DFT results

crystal & symmetry & case & theory & result & expt. \\
\hline
Br$_{2}$GeITl & Cm, monoclinic & - & r²SCAN+rVV10 & density 5.20 g/cm³; E$_{hull}$ (compound itself excluded from the hull) 50 meV per atom; atomisation energy per atom 2.78 eV/atom & - \\
tetragonal In8 Lu1 P9 S36 & I4̄, tetragonal & - & r²SCAN+rVV10 & mean atomic volume 24.2 Å^3/atom & - \\
SrCaInN & Cmcm & wavelength: 1064, thickness: 10 & DFT (PBEsol) & color coordinate b* 0.00; C*$_{ab}$ 4; flat-surface solar absorptance 54 %; light transmittance τ$_{v}$ of a layer of thickness 10 nm under daylight illumination 32 %; hyperbolic bandwidth 0.96 eV; polarization contrast in reflectance at 1064 nm 58 points & - \\
Cl$_{4}$Zr & P2/c, monoclinic & - & HSE06+D3 & computed bandgap energy 4.85 eV & - \\
BCdLiO$_{3}$ & P$\bar{6}$, hexagonal & - & G0W0@r²SCAN & lowest direct QP gap from one-shot GW starting from r2SCAN 5.11 eV; difference between the direct and fundamental band gaps (G0W0 from r2SCAN) 0.36 eV & - \\
jeppeite (K$_{2}$O$_{13}$Ti$_{6}$) & C2/m, monoclinic & - & r²SCAN+rVV10 & density 3.61 g/cm³; atomisation energy per atom 6.50 eV/atom & density 3.3 g/cm³ (single crystal, 298 K) \\
cryolithionite (Na$_{1.5}$Li$_{1.5}$AlF$_{6}$) & - & - & DFT (r2SCAN) & density 2.83 g/cm³; E$_{hull}$ (compound itself excluded from the hull) -8 meV per atom; atomisation energy per atom 4.74 eV/atom & density 2.772 g/cm³ (cryolithionite, calculated from lattice constant, X-ray) \\
Co$_{3}$LaNi$_{2}$ & P6/mmm, hexagonal & - & r²SCAN, from the Fermi surface & average plasma frequency 4.29 eV & - \\
BaMnP$_{2}$Zn & I$\bar{4}$m2, tetragonal & - & hybrid DFT (HSE06) & computed lowest direct bandgap 1.41 eV & - \\
Cs$_{3}$NaO & P6$_{3}$/mmc, hexagonal & - & r²SCAN+rVV10 & density 2.71 g/cm³; E$_{hull}$ (compound itself excluded from the hull) 50 meV per atom; atomisation energy per atom 2.00 eV/atom & - \\
Al$_{2}$O$_{6}$Te & P$\bar{3}$1m, trigonal & - & hybrid DFT (HSE06) & computed lowest direct bandgap 3.67 eV & - \\
Cl$_{6}$In$_{3}$Sc & P2$_{1}$/c, monoclinic & - & r²SCAN+rVV10 & mean atomic volume 27.8 Å^3/atom & - \\
Li$_{2}$MgPb$_{3}$ & P4/mmm, tetragonal & - & DFT (r2SCAN) & mean atomic volume 23.4 Å^3/atom & - \\
CdCsLiSe$_{2}$ & I$\bar{4}$m2, tetragonal & - & hybrid DFT (HSE06) & computed bandgap energy 2.67 eV & - \\
RbTl3Cr2O8 & P21/m & - & GLLB-SC & computed GLLB-SC direct–fundamental gap difference 0.16 eV & - \\
Al$_{5}$Ni & I4/mcm, tetragonal & - & DFT (r2SCAN) & density 3.46 g/cm³; E$_{hull}$ (compound itself excluded from the hull) 26 meV per atom; atomisation energy per atom 4.02 eV/atom; DOS at the Fermi level 0.23 per eV per atom & - \\
Cs2SiTe3 & C2/m & - & DFT (r2SCAN) & enthalpy of formation -0.86 eV/atom & - \\
GeI$_{3}$Li & Cm, monoclinic & - & DFT (r2SCAN) & enthalpy of formation -0.70 eV/atom & - \\
RhSb & P6$_{3}$/mmc, hexagonal & - & r²SCAN+rVV10 & enthalpy of formation -0.52 eV/atom & - \\
Bi$_{2}$F$_{7}$Rb & Cmm2, orthorhombic & - & DFT (PBE) & enthalpy of formation -2.52 eV/atom & - \\
KP$_{2}$Rh$_{2}$ & I4/mmm, tetragonal & - & DFT (PBEsol) & mean atomic volume 19.4 Å^3/atom & volume 19.59 Å³/atom (diffraction) \\
Mg2GeO4 & Pnma & temperature: 300, bands: hse06, carriers: electrons, doping: 19 & perturbation theory (r²SCAN) & electronic dielectric constant supplied to AMSET 3.0 & - \\
H$_{3}$Na$_{5}$O & Cm, monoclinic & - & rev-vdW-DF2 & enthalpy of formation -0.56 eV/atom & - \\
GeLiSbTe$_{3}$ & R3m, rhombohedral & - & r²SCAN+rVV10 & density 5.51 g/cm³; E$_{hull}$ (compound itself excluded from the hull) 59 meV per atom; atomisation energy per atom 2.98 eV/atom & - \\
Au2TlBi & P-6m2 & - & linear response in PBEsol & total EPC strength 0.56 & - \\
InLiNiTi & F$\bar{4}$3m, cubic & - & DFT (r2SCAN) & density 6.62 g/cm³; E$_{hull}$ (compound itself excluded from the hull) 53 meV per atom; atomisation energy per atom 3.69 eV/atom & - \\
Ra3Au & Immm & wavelength: 633, thickness: 10 & DFT (r2SCAN) & minimum plasma frequency over polarization directions 1.69 eV; middle principal plasma frequency normalised by the highest 0.83; energy width ΔE of the transparent range above the lowest plasmon resonance 0.00 eV; reflectance (633 nm) 58 %; plasmonic figure of merit −ε′/ε″ at 633 nm 0.55; CIELAB lightness 82 & - \\
AlF$_{6}$Sc & P312, trigonal & - & hybrid DFT (HSE06) & computed lowest direct bandgap 9.27 eV & - \\
AcCoN$_{3}$ & C2/m, monoclinic & - & DFT (r2SCAN) & enthalpy of formation -0.57 eV/atom & - \\
InNaS$_{2}$ & I$\bar{4}$2d, tetragonal & - & DFT (r2SCAN) & enthalpy of formation -1.07 eV/atom & - \\
PbPdRa & P2$_{1}$3, cubic & - & r²SCAN+rVV10 & enthalpy of formation -0.60 eV/atom & - \\
Hg$_{2}$Sn$_{2}$Sr & I4/mmm, tetragonal & - & DFT (r2SCAN) & computed bandgap energy 0.00 eV & - \\